Computed values

| Formula | Space group | System | Functional | Remark | Computed minimum vertical band gap [eV] | lab value |
|---|---|---|---|---|---|---|
| Al2Cd3Se6 | R3, rhombohedral | - | DFT (r2SCAN) | - | 1.966 | - |
| HfHg3Se2Br6 | P21/c, monoclinic | +1.12% shear deformation between [100] and [010] | DFT-PBEsol | - | 2.208 | - |
| NbI5 | P-1 | at 4 GPa | DFT (LDA) | - | 0.465 | - |
| LuNa3Cl6 | R-3, rhombohedral | - | DFT (r2SCAN) | - | 6.221 | - |
| SnHgCu2S3Te | Cm, monoclinic | +1.8% shear deformation between [001] and [010] | hybrid DFT (HSE06) | doubtful | 0.525 | - |
| BeO | P42/mnm | -3% uniaxial strain along [100] | r2SCAN-L | - | 7.743 | unstrained BeO (wurtzite, P63mc): band gap 10.6 eV |
| AsS2 | C2/m, monoclinic | - | DSH | - | 2.304 | - |
| Al3In2PAs4 | Imm2, orthorhombic | - | HSE03 | - | 1.692 | - |